Relaxed structures from a DFT study of Sb on Zn's site in ZnSe (F-43m)

They can include metastable forms, forms that only their symmetry keeps from distorting, and reference structures, such as a clean host or a free molecule. Many lattices were held, and may come from another functional.

A supercell with the defect (1 Sb, 32 Se and 31 Zn atoms, charge +1), relaxed in r2SCAN:
64
Lattice="0 11.3337 0 -11.3337 0 0 0 0 11.3337" pbc="T T T"
Zn -2.902 2.9 0.041
Zn -11.332 5.664 0.003
Zn -5.666 5.665 0.002
Zn -8.428 8.425 0.039
Sb -11.331 11.331 0.003
Zn -5.666 11.332 0.002
Se -4.256 1.414 1.422
Se -7.058 4.27 1.433
Se -1.415 4.254 1.422
Se -9.914 7.073 1.422
Se -4.271 7.057 1.434
Se -7.075 9.913 1.421
Se -9.748 1.581 1.586
Se -1.581 9.747 1.585
Zn -5.661 2.838 2.845
Zn -8.491 5.666 2.844
Zn -2.839 5.66 2.845
Zn -5.668 8.491 2.844
Zn -2.903 0.029 2.909
Zn -0.032 2.901 2.909
Zn -11.298 8.425 2.908
Zn -8.428 11.296 2.908
Se -7.06 1.428 4.276
Se -1.417 1.415 4.26
Se -4.249 4.248 4.256
Se -9.902 4.27 4.277
Se -7.081 7.08 4.254
Se -1.429 7.058 4.276
Se -9.914 9.913 4.26
Se -4.271 9.9 4.277
Zn -8.49 2.839 5.675
Zn -2.839 2.837 5.668
Zn -11.332 5.664 5.67
Zn -5.666 5.665 5.669
Zn -8.492 8.49 5.667
Zn -2.839 8.489 5.675
Zn -5.666 11.332 5.669
Zn 0.001 11.332 5.669
Se -9.913 1.414 7.079
Se -4.27 1.426 7.065
Se -7.079 4.249 7.086
Se -1.427 4.269 7.065
Se -9.902 7.057 7.064
Se -4.25 7.078 7.086
Se -7.058 9.9 7.064
Se -1.415 9.912 7.08
Zn -8.427 0.03 8.432
Zn -11.295 2.9 8.433
Zn -0.033 8.424 8.432
Zn -2.902 11.293 8.433
Zn -5.666 2.838 8.496
Zn -8.49 5.66 8.496
Zn -2.839 5.665 8.496
Zn -5.661 8.489 8.496
Se -1.581 1.579 9.754
Se -9.75 9.747 9.755
Se -7.075 1.415 9.918
Se -9.913 4.254 9.919
Se -4.27 4.269 9.909
Se -7.06 7.059 9.907
Se -1.417 7.073 9.919
Se -4.256 9.912 9.92
Zn -8.426 2.902 11.303
Zn -2.904 8.424 11.303

A supercell with the defect (1 Sb, 108 Se and 107 Zn atoms, charge +1), relaxed in r2SCAN:
216
Lattice="0 17.0006 0 -17.0006 0 0 0 0 17.0006" pbc="T T T"
Zn -11.316 0 0
Zn -5.685 0 0
Sb 0 0 0
Zn -8.5 2.839 0
Zn -2.915 2.915 0.035
Zn -5.692 5.692 0.006
Zn 0 5.685 0
Zn -14.161 8.5 0
Zn -8.5 8.5 0
Zn -2.839 8.5 0
Zn -11.309 11.309 0.006
Zn 0 11.315 0
Zn -14.086 14.086 0.035
Zn -8.5 14.161 0
Se -9.914 1.418 1.418
Se -4.262 1.419 1.419
Se -12.714 4.287 1.429
Se -7.088 4.254 1.418
Se -1.419 4.262 1.419
Se -15.582 7.087 1.418
Se -9.908 7.093 1.422
Se -4.254 7.088 1.418
Se -12.746 9.913 1.418
Se -7.092 9.908 1.422
Se -1.418 9.914 1.418
Se -15.581 12.739 1.419
Se -9.913 12.746 1.418
Se -4.286 12.714 1.429
Se -12.739 15.582 1.419
Se -7.087 15.583 1.418
Se -15.414 1.587 1.586
Se -1.586 15.414 1.586
Zn -8.5 0 2.839
Zn -11.317 2.839 2.839
Zn -5.682 2.844 2.845
Zn -14.162 5.684 2.839
Zn -8.5 5.672 2.839
Zn -2.845 5.682 2.845
Zn -11.329 8.501 2.839
Zn -5.672 8.5 2.839
Zn 0 8.5 2.839
Zn -14.156 11.319 2.845
Zn -8.501 11.328 2.839
Zn -2.839 11.317 2.839
Zn -11.319 14.156 2.845
Zn -5.684 14.161 2.839
Zn -2.915 0.035 2.915
Zn -0.035 2.915 2.915
Zn -16.966 14.086 2.915
Zn -14.086 16.965 2.915
Se -12.714 1.429 4.286
Se -7.088 1.418 4.254
Se -1.419 1.419 4.262
Se -15.571 4.287 4.286
Se -9.912 4.256 4.256
Se -4.252 4.252 4.252
Se -12.745 7.089 4.256
Se -7.084 7.084 4.254
Se -1.418 7.088 4.254
Se -15.582 9.913 4.254
Se -9.916 9.917 4.254
Se -4.256 9.912 4.256
Se -12.749 12.749 4.252
Se -7.089 12.745 4.256
Se -1.429 12.714 4.286
Se -15.581 15.582 4.262
Se -9.913 15.582 4.254
Se -4.286 15.572 4.286
Zn -5.692 0.006 5.692
Zn 0 0 5.685
Zn -14.162 2.839 5.684
Zn -8.5 2.839 5.672
Zn -2.845 2.844 5.682
Zn -11.33 5.67 5.671
Zn -5.67 5.67 5.67
Zn -0.006 5.692 5.692
Zn -14.162 8.501 5.672
Zn -8.5 8.5 5.67
Zn -2.839 8.5 5.672
Zn -16.995 11.309 5.692
Zn -11.33 11.33 5.67
Zn -5.671 11.33 5.671
Zn -14.156 14.156 5.682
Zn -8.501 14.162 5.672
Zn -2.839 14.161 5.684
Zn -11.309 16.994 5.692
Se -15.582 1.418 7.087
Se -9.908 1.422 7.092
Se -4.254 1.418 7.088
Se -12.745 4.256 7.089
Se -7.084 4.254 7.084
Se -1.418 4.254 7.088
Se -15.578 7.093 7.092
Se -9.916 7.085 7.085
Se -4.254 7.084 7.084
Se -12.747 9.917 7.084
Se -7.085 9.916 7.085
Se -1.422 9.908 7.092
Se -15.582 12.746 7.088
Se -9.916 12.747 7.084
Se -4.256 12.745 7.089
Se -12.746 15.582 7.088
Se -7.092 15.578 7.092
Se -1.418 15.583 7.087
Zn -14.161 0 8.5
Zn -8.5 0 8.5
Zn -2.839 0 8.5
Zn -11.329 2.839 8.501
Zn -5.672 2.839 8.5
Zn 0 2.839 8.5
Zn -14.162 5.672 8.501
Zn -8.5 5.67 8.5
Zn -2.839 5.672 8.5
Zn -11.33 8.5 8.5
Zn -5.67 8.5 8.5
Zn 0 8.5 8.5
Zn -14.162 11.328 8.5
Zn -8.5 11.33 8.5
Zn -2.839 11.328 8.501
Zn -11.329 14.162 8.5
Zn -5.672 14.162 8.501
Zn 0 14.161 8.5
Se -12.746 1.418 9.913
Se -7.092 1.422 9.908
Se -1.418 1.418 9.914
Se -15.582 4.254 9.913
Se -9.916 4.254 9.916
Se -4.256 4.256 9.912
Se -12.747 7.084 9.916
Se -7.085 7.085 9.916
Se -1.422 7.093 9.908
Se -15.578 9.908 9.908
Se -9.916 9.916 9.916
Se -4.254 9.917 9.916
Se -12.745 12.745 9.912
Se -7.084 12.747 9.916
Se -1.418 12.746 9.913
Se -15.582 15.583 9.914
Se -9.908 15.578 9.908
Se -4.254 15.582 9.913
Zn -11.309 0.006 11.309
Zn 0 0 11.316
Zn -14.156 2.844 11.319
Zn -8.501 2.839 11.329
Zn -2.839 2.839 11.317
Zn -16.995 5.692 11.309
Zn -11.33 5.67 11.33
Zn -5.671 5.67 11.33
Zn -14.162 8.5 11.329
Zn -8.5 8.5 11.33
Zn -2.839 8.501 11.329
Zn -11.33 11.33 11.33
Zn -5.67 11.33 11.33
Zn -0.006 11.309 11.309
Zn -14.162 14.161 11.317
Zn -8.5 14.162 11.329
Zn -2.845 14.156 11.319
Zn -5.692 16.994 11.309
Se -15.581 1.419 12.739
Se -9.913 1.418 12.746
Se -4.286 1.429 12.714
Se -12.749 4.252 12.749
Se -7.089 4.256 12.745
Se -1.429 4.287 12.714
Se -15.582 7.088 12.746
Se -9.916 7.084 12.747
Se -4.256 7.089 12.745
Se -12.745 9.912 12.745
Se -7.084 9.917 12.747
Se -1.418 9.913 12.746
Se -15.571 12.714 12.714
Se -9.912 12.745 12.745
Se -4.252 12.749 12.749
Se -12.714 15.572 12.714
Se -7.088 15.582 12.746
Se -1.419 15.582 12.739
Zn -14.086 0.035 14.086
Zn -16.966 2.915 14.086
Zn -0.035 14.086 14.086
Zn -2.915 16.965 14.086
Zn -8.5 0 14.161
Zn -11.319 2.844 14.156
Zn -5.684 2.839 14.162
Zn -14.156 5.682 14.156
Zn -8.501 5.672 14.162
Zn -2.839 5.684 14.162
Zn -11.329 8.5 14.162
Zn -5.672 8.501 14.162
Zn 0 8.5 14.161
Zn -14.162 11.317 14.162
Zn -8.5 11.328 14.162
Zn -2.845 11.319 14.156
Zn -11.317 14.161 14.162
Zn -5.682 14.156 14.156
Se -1.586 1.587 15.414
Se -15.414 15.414 15.414
Se -12.739 1.419 15.581
Se -7.087 1.418 15.582
Se -15.581 4.262 15.581
Se -9.913 4.254 15.582
Se -4.286 4.287 15.571
Se -12.746 7.088 15.582
Se -7.092 7.093 15.578
Se -1.418 7.087 15.582
Se -15.582 9.914 15.582
Se -9.908 9.908 15.578
Se -4.254 9.913 15.582
Se -12.714 12.714 15.571
Se -7.088 12.746 15.582
Se -1.419 12.739 15.581
Se -9.914 15.583 15.582
Se -4.262 15.582 15.581
Zn -14.086 2.915 16.966
Zn -11.309 5.692 16.995
Zn -5.692 11.309 16.995
Zn -2.915 14.086 16.966

A supercell with the defect (1 Sb, 32 Se and 31 Zn atoms, charge +1), relaxed in HSE06 with r2SCAN's correction to the forces for the k-mesh:
64
Lattice="0 11.401 0 -11.401 0 0 0 0 11.401" pbc="T T T"
Zn -2.92 2.918 0.037
Zn -5.702 5.699 0.001
Zn -0.001 5.699 0.001
Zn -8.483 8.481 0.037
Zn -5.702 11.4 0.001
Sb -0.001 11.4 0.001
Se -4.282 1.428 1.425
Se -7.104 4.297 1.436
Se -1.425 4.284 1.425
Se -9.973 7.12 1.425
Se -4.294 7.107 1.436
Se -7.117 9.976 1.425
Se -9.824 1.577 1.574
Se -1.574 9.827 1.574
Zn -2.92 0.034 2.92
Zn -5.699 2.857 2.859
Zn -0.037 2.918 2.92
Zn -8.544 5.702 2.859
Zn -2.859 5.697 2.859
Zn -11.367 8.481 2.92
Zn -5.704 8.542 2.859
Zn -8.483 11.364 2.92
Se -7.104 1.438 4.294
Se -1.425 1.428 4.282
Se -9.963 4.297 4.294
Se -4.276 4.278 4.276
Se -7.123 7.125 4.276
Se -1.436 7.107 4.294
Se -9.973 9.976 4.282
Se -4.294 9.965 4.294
Zn -8.544 2.857 5.704
Zn -2.859 2.857 5.699
Zn -5.702 5.699 5.702
Zn -0.001 5.699 5.702
Zn -8.544 8.542 5.699
Zn -2.859 8.542 5.704
Zn -5.702 11.4 5.702
Zn -0.001 11.4 5.702
Se -9.973 1.428 7.117
Se -4.294 1.438 7.104
Se -7.123 4.278 7.123
Se -1.436 4.297 7.104
Se -9.963 7.107 7.104
Se -4.276 7.125 7.123
Se -7.104 9.965 7.104
Se -1.425 9.976 7.117
Zn -8.483 0.034 8.483
Zn -11.367 2.918 8.483
Zn -5.704 2.857 8.544
Zn -8.544 5.697 8.544
Zn -2.859 5.702 8.544
Zn -5.699 8.542 8.544
Zn -0.037 8.481 8.483
Zn -2.92 11.364 8.483
Se -1.574 1.577 9.824
Se -9.824 9.827 9.824
Se -7.117 1.428 9.973
Se -9.973 4.284 9.973
Se -4.294 4.297 9.963
Se -7.104 7.107 9.963
Se -1.425 7.12 9.973
Se -4.282 9.976 9.973
Zn -8.483 2.918 11.367
Zn -2.92 8.481 11.367

A supercell with the defect (1 Sb, 32 Se and 31 Zn atoms, charge +1), relaxed in PBEsol with r2SCAN's correction to the forces for the k-mesh:
64
Lattice="0 11.2805 0 -11.2805 0 0 0 0 11.2805" pbc="T T T"
Zn -2.89 2.887 0.037
Zn -5.642 5.639 0.001
Zn -0.001 5.639 0.001
Zn -8.394 8.391 0.037
Zn -5.642 11.279 0.001
Sb -0.001 11.279 0.001
Se -4.237 1.413 1.41
Se -1.41 4.24 1.41
Se -7.027 4.253 1.422
Se -9.867 7.043 1.41
Se -4.25 7.03 1.422
Se -7.04 9.87 1.41
Se -9.7 1.58 1.577
Se -1.577 9.703 1.577
Zn -5.639 2.826 2.829
Zn -8.454 5.641 2.829
Zn -2.829 5.636 2.829
Zn -5.644 8.451 2.829
Zn -2.89 0.035 2.89
Zn -0.037 2.887 2.89
Zn -11.246 8.391 2.89
Zn -8.394 11.243 2.89
Se -1.41 1.413 4.237
Se -4.231 4.233 4.231
Se -7.047 7.05 4.231
Se -9.867 9.87 4.237
Se -7.027 1.424 4.25
Se -9.856 4.253 4.25
Se -1.422 7.03 4.25
Se -4.25 9.859 4.25
Zn -8.454 2.826 5.644
Zn -2.829 2.826 5.639
Zn -5.642 5.639 5.642
Zn -0.001 5.639 5.642
Zn -8.454 8.451 5.639
Zn -2.829 8.451 5.644
Zn -5.642 11.279 5.642
Zn -0.001 11.279 5.642
Se -9.867 1.413 7.04
Se -4.25 1.424 7.027
Se -7.047 4.233 7.047
Se -1.422 4.253 7.027
Se -9.856 7.03 7.027
Se -4.231 7.05 7.047
Se -7.027 9.859 7.027
Se -1.41 9.87 7.04
Zn -8.394 0.035 8.394
Zn -11.246 2.887 8.394
Zn -0.037 8.391 8.394
Zn -2.89 11.243 8.394
Zn -5.644 2.826 8.454
Zn -8.454 5.636 8.454
Zn -2.829 5.641 8.454
Zn -5.639 8.451 8.454
Se -1.577 1.58 9.7
Se -9.7 9.703 9.7
Se -7.04 1.413 9.867
Se -9.867 4.24 9.867
Se -4.25 4.253 9.856
Se -7.027 7.03 9.856
Se -1.41 7.043 9.867
Se -4.237 9.87 9.867
Zn -8.394 2.887 11.246
Zn -2.89 8.391 11.246
